{"compound": "MnP-type NiSi", "space_group": "Pnma, orthorhombic", "system": "+2% equibiaxial strain in (100), other strain components zero", "expt.": "NiSi (Pnma): highest zone-centre phonon 398 cm⁻¹ (film, Raman scattering at room temperature)", "method": "PET-OMAD-S (machine-learned potential)", "remark": "without LO-TO splitting", "maximum zone-center phonon frequency (no LO-TO splitting) [cm^-1]": 386}
{"compound": "LaPtInGa₂", "space_group": "F222, orthorhombic", "method": "MS-PBEl", "volume [Å³ per atom]": 21}
{"compound": "Sc2GaN3", "space_group": "C2/c", "method": "GW (G0W0@HSE06)", "calculated direct gap E_g,dir [eV]": 2.723}
{"compound": "Bi₃SbSeTe₅", "space_group": "Cm, monoclinic", "method": "r2SCAN+D3(BJ)", "ΔH_f [eV per atom]": -0.3}
{"compound": "ordered Mg₀.₂₅Zn₀.₇₅Te", "space_group": "P4̄m2, tetragonal", "method": "DFT-r2SCAN", "unit-cell parameter a [Å]": 4.375, "c [Å]": 12.47, "mass density [g/cm3]": 5.086, "average nearest-neighbor distance ⟨d_NN⟩ [Å]": 2.672}
{"compound": "Ta₂WReP₄", "space_group": "P6̄m2, hexagonal", "method": "DFT-r2SCAN", "phonon-limited in-plane resistivity ρ_ab at 300 K [μΩ-cm]": 25.87, "ρ_ph(300 K) along c [μΩ-cm]": 34.42, "electron-phonon coupling constant λ": 0.371, "electronic mean free path at T = 300 K [nm]": 6.070}
{"compound": "ordered AgAlS₁.₅Se₀.₅", "space_group": "C2, monoclinic", "method": "DFT-r2SCAN", "remark": "without LO-TO splitting", "maximum zone-center phonon frequency (no LO-TO splitting) [cm^-1]": 438}
{"compound": "PbSnSSe", "space_group": "R3̄m, rhombohedral", "system": "ε_biax = -3% in the (0001) plane", "method": "r2SCAN+rVV10", "volume [Å³ per atom]": 26}
{"compound": "CuAu-ordered InCuTe2", "space_group": "P-4m2", "expt.": "InCuTe2 (I-42d): band gap 1.06 eV", "method": "DFT-HSE06", "calculated E_gap [eV]": 0.8}
{"compound": "BaCd₂Pb₃S₆", "space_group": "C2/m, monoclinic", "method": "MS0", "calculated direct gap E_g,dir [eV]": 1.438}
{"compound": "smithsonite (ZnCO₃)", "system": "at a pressure of 6 GPa", "method": "DFT-PBEsol", "calculated direct gap E_g,dir [eV]": 4.659}
{"compound": "ordered Zn₀.₂₅Cd₀.₇₅Te", "space_group": "R3m, rhombohedral", "method": "DFT-r2SCAN", "lowest zone-center optical phonon frequency (negative if imaginary) [cm^-1]": 24.74}
{"compound": "LaFeO3", "space_group": "Imma", "expt.": "LaFeO3 (orthorhombic perovskite, Pnma): saturation moment per atom 0.0088 μB (single crystal, in a saturating field, weak ferromagnetic moment of canted antiferromagnet)", "method": "PBEsol+SOC", "magnetization M [μB per atom]": 0.6}
{"compound": "Ti₄Zn", "space_group": "I4/mmm, tetragonal", "method": "DFT (LDA)", "density of states N(E) averaged over approximately E_F ± 0.2 eV [states/eV per atom]": 1.339}
{"compound": "Sc2PBi", "space_group": "P63/mmc", "method": "r2SCAN+SOC", "volume [Å³ per atom]": 23}
{"compound": "TiVSi", "space_group": "P4/nmm", "system": "+2% uniaxial strain along [100]", "method": "DFT-HSE06", "density of states N(E) averaged over approximately E_F ± 0.2 eV [states/eV per atom]": 0.392, "E(ε) − E(0) [meV/atom]": -1.747, "tension-positive uniaxial stress [GPa]": -1.225}
{"compound": "BeSiAs₂", "space_group": "Pna2₁, orthorhombic", "method": "DFT-r2SCAN", "m_e* [m_e]": 0.34}
{"compound": "Sn₆SiO₈", "space_group": "F4̄3m, cubic", "system": "at a pressure of 10 GPa", "expt.": "Sn6SiO8 (P63mc) at ambient pressure: volume 18.77 Å³/atom (diffraction)", "method": "HISS", "volume [Å³ per atom]": 16}
{"compound": "Cs₂NaTaSe₄", "space_group": "I4̄2m, tetragonal", "method": "DFT-HSE06", "calculated E_gap [eV]": 2.9}
{"compound": "CaBi2O4", "space_group": "C2/m", "method": "HSE06+D3(BJ)", "calculated E_gap [eV]": 3.7}
{"compound": "Li₂HfCl₆", "space_group": "P3̄1m, trigonal", "method": "r2SCAN+D3(BJ)", "remark": "without LO-TO splitting", "maximum zone-center phonon frequency (no LO-TO splitting) [cm^-1]": 333}
{"compound": "BaPd₂Sn", "space_group": "R3̄m, rhombohedral", "method": "AM05", "density of states N(E) averaged over approximately E_F ± 0.2 eV [states/eV per atom]": 0.602, "Fermi velocity averaged over the Fermi surface [10⁵ m/s]": 5.914, "Voigt–Reuss–Hill shear modulus [GPa]": 24.59, "E_VRH [GPa]": 64.73, "elastic constant C11 [GPa]": 128.7, "elastic constant C12 [GPa]": 60.53}
{"compound": "SrCdAsI", "space_group": "R3̄m, rhombohedral", "system": "+2% equibiaxial strain in (0001), other strain components zero", "method": "CAM-B3LYP", "remark": "doubtful: the k-mesh, or the interpolation on it, may be too coarse", "calculated E_gap [eV]": 4.1}
{"compound": "ZrAuCuSn", "space_group": "F-43m", "method": "rev-vdW-DF2", "remark": "doubtful", "Fermi velocity averaged over the Fermi surface [10⁵ m/s]": 4.357}